As measured, CuCrS2 (R3m) has a = 3.48, c = 18.68 Å (layered rhombohedral R3m, powder XRD). GGA-PBEsol predicts that copper chromium disulfide (CuCrS2) (R3m, #160) has an a of 3.462 angstrom, a c-axis length of 18.12 angstrom, a density of 4.757 g/cm³, a ⟨d_NN⟩ of 2.259 angstrom, a shortest S–neighbor distance in the first coordination shell of 2.179 angstrom and a longest S bond length in the first coordination shell of 2.458 angstrom. AM05 predicts that CoNi5O6 (P-3m1, #164) has a net magnetization of 0.1 μB per atom. GGA-PBEsol predicts that Ba2ZrTiO6 (P4/mmm, #123) (+0.75% [001]/[100] shear strain) (remark: doubtful) has a hole effective mass (harmonic mean over directions) of 1.262 m0. r²SCAN predicts that GaInO3 (P63/mmc) (on the lattice of ScInO3) has a hole effective mass (harmonic mean over directions) of 1.596 m0. PET-OMat-S (machine-learned potential) predicts that Ti3VB4 (Pm, #6) has an atomic volume of 10 Å³/atom. PET-MAD-S 1.6 (machine-learned potential) predicts that Tl2CdGeTe4 (I-42m) (+2% uniaxial strain along [001]) (remark: without LO-TO splitting) has a highest optical phonon frequency at Γ of 217 cm⁻¹. EAM (force field) gives Ti2TaMoAl12 (P4/mmm, #123) (remark: doubtful: it relaxed to a cell whose proportions differ from the given one's by over 8%) a Hill shear modulus of 19.90 GPa, an aggregate Young's modulus Y (VRH) of 54.18 GPa, a single-crystal elastic constant C11 of 81.86 GPa, a single-crystal elastic constant C12 of 65.56 GPa, a single-crystal elastic constant C13 of 55.75 GPa and a single-crystal elastic constant C33 of 73.62 GPa. PET-OMat-S (machine-learned potential) predicts that TaMoN2 (P-6m2, #187) has a single-crystal elastic constant C44 of 186.1 GPa. r²SCAN predicts that TiNb2MoN4 (P3m1) has a calculated band gap of 0.0 eV. LDA predicts that elpasolite CLLB (Fm-3m, #225) has an E_f of -2.1 eV atom⁻¹. r2SCAN+D3(BJ) predicts that YSc2InN4 (I-4m2, #119) has a lowest zone-center optical phonon frequency (negative if imaginary) of 148.2 cm⁻¹. GGA-PBEsol predicts that Ba2ZrSnO6 (P4/mmm, #123) ((001) in-plane biaxial strain of +1%) (remark: without LO-TO splitting) has a highest optical phonon frequency at Γ of 719 cm⁻¹. LDA predicts that ordered Zr0.25Hf0.75O2 (Pmmm, #47) (remark: doubtful: it includes the strain energy of another functional's geometry) has an E_f of -3.8 eV atom⁻¹. MACE-MPA-0+D3(BJ) (machine-learned potential) predicts that In4TeSeS2 (P3m1, #156) has an incompressibility of 25 GPa. Experiment gives Li2Te (Fm-3m) a volume of 22.93 Å³/atom (diffraction). PBE+D3 gives antifluorite Li2Te (Fm-3m) an atomic volume of 22 Å³/atom. GGA-PBE gives Ag2H2OS (Pm, #6) a mean first-shell distance at the Ag site of 2.367 angstrom. PBE+U gives SrCaFe4O8 (Imm2, #44) an E_f of -2.2 eV atom⁻¹. PET-OMat-S+D3(BJ) (machine-learned potential) predicts that Al2SeS (P-6m2) (remark: without LO-TO splitting) has a highest optical phonon frequency at Γ of 470 cm⁻¹. WC predicts that TiNiSi4 (R-3m, #166) has a calculated band gap of 0.0 eV. GGA-PBEsol predicts that Ba2LaAg5O6 (C2/m, #12) has a calculated minimum direct band gap of 1.190 eV. PBE0 predicts that In3GaTeSe3 (P3m1, #156) (under uniaxial strain of +2% in the [11-20] direction) has a calculated minimum direct band gap of 1.494 eV. GGA-PBEsol gives MgHgTe10 (C2/m) an atomic volume of 32 Å³/atom. GGA-PBEsol predicts that ordered Ga0.75Al0.25Sb (Cm, #8) (Cm site ordering, fraction of unlike pairs = 46%) has a density of 5.223 g/cm³, a ⟨d_NN⟩ of 2.649 angstrom, an a of 15.01 angstrom, a unit-cell parameter b of 8.665 angstrom, a c-axis length of 7.502 angstrom and an interaxial angle β in the conventional cell of 109.5 °. SevenNet-l3i5 (machine-learned potential) predicts that HfV2MoN4 (P2/m, #10) ((001) in-plane biaxial strain of -2.4%) has an E(ε) − E(0) of 18.79 meV per atom and a ⟨σ_∥⟩ (tension positive) of -14.16 GPa. revPBE+D3(BJ) predicts that zinc pyroarsenate (Zn2As2O7) (C2/m, #12) has an E_f of -1.1 eV atom⁻¹. PET-MAD-S 1.6 (machine-learned potential) predicts that InGaAlP3 (Cm, #8) has a lowest zone-center optical phonon frequency (negative if imaginary) of 82.55 cm⁻¹. r²SCAN predicts that Mo2NiCo (P3m1) (on the lattice of Mo2RuCo) has a ⟨d_NN⟩ of 2.596 angstrom and an average nearest-neighbor distance at the 12-coordinate Ni site of 2.662 angstrom. r²SCAN predicts that SrInMnO4 (Pnma, #62) has a largest atomic spin magnetic moment of 1.830 μB. GGA-PBEsol gives WPN3 (Amm2) (+2% biaxial strain in the (010) plane) an atomic volume of 14 Å³/atom. PET-OMAD-S (machine-learned potential) gives sulfur dioxide (SO2) (P4_32_12, #96) a single-crystal elastic constant C44 of 3.77 GPa. GGA-PBEsol predicts that Hf2Zr3Ti3N8 (P2/m) has an a of 6.240 angstrom, a unit-cell parameter b of 3.129 angstrom, a c-axis length of 8.854 angstrom, a density of 8.512 g/cm³, a ⟨d_NN⟩ of 2.170 angstrom and an interaxial angle β in the conventional cell of 90.37 °. PET-OMat-S (machine-learned potential) predicts that CsYZr2O6 (P4/mmm) has a Hill shear modulus of 70.27 GPa, an aggregate Young's modulus Y (VRH) of 182.3 GPa, a single-crystal elastic constant C11 of 261.1 GPa, a single-crystal elastic constant C12 of 88.63 GPa, a single-crystal elastic constant C13 of 81.34 GPa and a single-crystal elastic constant C33 of 326.8 GPa.